First-principles data

Formula & Space group & Case & measured & Method & Remark & Result \\
\hline
CuInSe2 & P-4m2 & +2% biaxial strain parallel to (001), zero out-of-plane strain & unstrained CuInSe2 (I-42d): highest zone-centre phonon 212 cm⁻¹ (unpolarised far-infrared reflectivity) & PBEsol+D3 & without LO-TO splitting & maximum zone-center phonon frequency (no LO-TO splitting) 205 cm^-1 \\
GaAlAs2 & P3m1 & pressurized to 1 GPa & - & PBE+D4 & - & orientationally averaged effective hole mass (harmonic average) 0.150 m₀ \\
FeSbAs & Pmn21 & -0.5% isotropic strain within the (001) plane & - & DFT-PBE & - & V/N 17.5 Å³/atom \\
Y2TlAs3 & P-6m2 & - & - & PET-MAD-S 1.6 (machine-learned potential) & - & V/N 25.5 Å³/atom \\
HfTiGe2Si2 & F222 & - & - & DFT-r2SCAN & - & density of electronic states g(E) within roughly 0.2 eV on either side of the Fermi level 0.317 states/eV per atom \\
LuAgZnP2 & P3m1 & - & - & PET-MAD-S 1.6 (machine-learned potential) & - & polycrystalline shear modulus in the Voigt-Reuss-Hill approximation 19.78 GPa; Hill Young's modulus EH 55.31 GPa; C11 152.7 GPa; C12 71.76 GPa; C13 54.28 GPa; C33 151.7 GPa \\
EuZn3Sn8 & I41/amd & - & - & PBE+U & - & net magnetic moment μ 0.00 μ_B/atom \\
TaWMoN3 & R3 & - & - & PW91 & - & density of electronic states g(E) within roughly 0.2 eV on either side of the Fermi level 0.504 states/eV per atom \\
Cd2SeTe & R3m & - & - & PET-MAD-S 1.6+D3(BJ) (machine-learned potential) & - & polycrystalline shear modulus in the Voigt-Reuss-Hill approximation 14.00 GPa; Hill Young's modulus EH 37.96 GPa; energy per atom referenced to the P3m1 structure -3.51 meV atom⁻¹; νH 0.355; polycrystalline longitudinal elastic wave velocity vl 3.311 km s⁻¹; transverse elastic wave velocity in the polycrystal 1.568 km s⁻¹ \\
Na4Br3Cl & Pm-3m & constrained to the Ag4Br3Cl lattice & - & DFT-PBE & - & mean distance to the closest neighbouring atom 2.897 Å; mean distance d_avg of the 6 nearest atoms from the Na site 2.897 Å \\
PbSiAs2 & R3m & pressurized to 3 GPa & - & r²SCAN+D3(BJ) & - & a-axis length 3.798 Å; unit cell dimension c 25.27 Å; volumetric mass density 6.080 g/cm³; mean distance to the closest neighbouring atom 2.416 Å; d_min(As–first shell) 2.278 Å; maximum distance from As to its first-shell neighbors 2.415 Å \\
VCo3GeSi3 & R3 & - & - & MACE-MPA-0 (machine-learned potential) & - & ΔHf -0.42 eV atom⁻¹ \\
h-BN & P63/mmc & - & - & GLLB-SC & doubtful & orientationally averaged effective hole mass (harmonic average) 1.136 m₀ \\
Ti2V2Si3Ge & Pm & [100] axis strained uniaxially by -1.2% & - & MACE-MPA-0 (machine-learned potential) & - & E(ε) − E(0) 1.758 meV atom⁻¹; uniaxial tensile stress (negative in compression) -3.333 GPa \\
ZnSn3O4 & - & isolated sheet & - & DFT-r2SCAN & - & calculated band-gap energy 2.88 eV \\
Ge3Si5 & P3m1 & -1.5% biaxial strain parallel to (0001), zero out-of-plane strain & - & GFN1-xTB (tight binding) & without LO-TO splitting & maximum zone-center phonon frequency (no LO-TO splitting) 466 cm^-1 \\
Fe2PtPd & Pmmm & - & - & EAM (force field) & - & V/N 13.0 Å³/atom \\
cubic perovskite KNbO3 & - & +2% biaxial strain parallel to (001), zero out-of-plane strain & unstrained KNbO3 (cubic, Pm-3m): highest zone-centre phonon 815 cm⁻¹ (1180 K, LO3 mode, IR reflectance) & MACE-MPA-0 (machine-learned potential) & without LO-TO splitting & maximum zone-center phonon frequency (no LO-TO splitting) 433 cm^-1 \\
greenockite (CdS) & - & -2.4% biaxial strain parallel to (0001), zero out-of-plane strain & CdS (F-43m): highest zone-centre phonon 246 cm⁻¹ (film, 4.1 nm, 100 K, in situ resonant Raman) & DFT-PBE & without LO-TO splitting & maximum zone-center phonon frequency (no LO-TO splitting) 301 cm^-1 \\
PbGe3S2Se2 & Imm2 & - & - & optB88-vdW & - & frequency of the lowest Γ-point optical mode (negative values denote imaginary frequencies) -130.1 cm^-1 \\
HfTi3Si4 & Pmn21 & Pmn21 ordering, 40% unlike pairs & - & DFT-PBEsol & doubtful: it includes the strain energy of another functional's geometry & energy relative to the P21/m ordering with 30% unlike pairs -0.526 meV atom⁻¹ \\
macedonite (PbTiO3) & - & - & a = 3.899, c = 4.153 Å (tetragonal perovskite, 298 K), density 7.82 g/cm³ (macedonite, tetragonal, natural mineral) & DFT-PBEsol & - & a-axis length 3.861 Å; volumetric mass density 7.928 g/cm³; mean distance to the closest neighbouring atom 1.991 Å \\
FePd & R-3m & -3% biaxial strain parallel to (0001), zero out-of-plane strain & unstrained FePd (P4/mmm): ordered moment 3.01 μB (for Fe, extrapolated from room temperature to 0 K, by neutron diffraction) & DFT (LDA) & - & density of electronic states g(E) within roughly 0.2 eV on either side of the Fermi level 0.794 states/eV per atom; ⟨vF⟩ 4.197 10⁵ m/s; spin polarization P close to the Fermi level -46.88 %; largest local spin magnetic moment μ_spin 2.668 Bohr magnetons \\
TiSiO4 & Cmmm & - & - & HSE03 & - & calculated band-gap energy 2.36 eV \\
B3 AlSb & - & [001] axis strained uniaxially by -3% & unstrained AlSb (F-43m): static permittivity 12.04 & DFT-PBEsol & - & static εr 13.3 \\
MoNi3Ge2Si2 & Pm & - & - & MACE-MPA-0 (machine-learned potential) & - & ΔHf -0.31 eV atom⁻¹ \\
HfW2TiSi8 & Amm2 & constrained to the HfZr2TiSi8 lattice & - & PW91 & - & calculated band-gap energy 0.00 eV \\
Ga3Al2AsSb4 & Imm2 & strained +6.75% in shear between [100] and [001] & - & PBE0 & doubtful: the step to a band edge, which was taken from another method's bands, may not hold here & calculated band-gap energy 1.23 eV \\
WP & P63mc & - & WP (Pnma): volume 14.39 Å³/atom (diffraction) & DFT-r2SCAN & - & V/N 16.3 Å³/atom \\
SiGe3 & P3m1 & +3% biaxial strain parallel to (0001), zero out-of-plane strain & - & CHGNet 0.3.0 (machine-learned potential) & - & E(ε) − E(0) 13.49 meV atom⁻¹; direction-averaged in-plane stress σip (positive for tension) 3.075 GPa \\
CaCu5-type YCu5 & - & -1.5% isotropic strain within the (0001) plane & unstrained YCu5 (P6/mmm): volume 14.81 Å³/atom (diffraction) & DFT (LDA) & - & V/N 13.6 Å³/atom \\
LiBiHf2O6 & C2/m & - & - & PW91 & - & calculated smallest direct gap 3.220 eV \\